Computed values

Na2Nb2O3S3 (R3) was studied in hybrid DFT (HSE06), where its calculated energy gap equals 1.9 eV. Within rVV10, B2NP (P-6m2) is found to have an incompressibility of 88 GPa. TiZrN2 (P4/mmm) was studied in PW91, where its calculated energy gap equals 0.0 eV. Within DFT (PBEsol), Ti3V2Si3 (P63/mcm) (-3% equibiaxial strain in (10-10), other strain components zero) is found to have an average nearest-neighbor distance ⟨dNN⟩ of 2.462 Å, a shortest center-to-vertex distance in the V coordination polyhedron of 2.372 Å and a maximum distance from V to its first-shell neighbors of 2.496 Å. Within GFN1-xTB (tight binding), MgTi4O8 (R-3m) ((0001) in-plane biaxial strain of -1.6%) is found to have a calculated energy gap of 0.0 eV. BiSbSTe2 (R3m) was studied in r2SCAN+D3(BJ), where its E_f equals -0.2 eV per atom. Within DFT (PBE), rock-salt InSb (Fm-3m) is found to have a V/N of 29 Å^3/atom. Experimentally, InSb (F-43m) has a volume of 34.12 Å³/atom (diffraction). W4S3Se5 (P3m1) (P3m1 configuration, 10% heteroatomic pairs) was studied in RPBE (remark: doubtful: it includes the strain energy of another functional's geometry), where its E_rel (reference: P3m1 ordering, 30% unlike pairs) equals 2.543 meV per atom.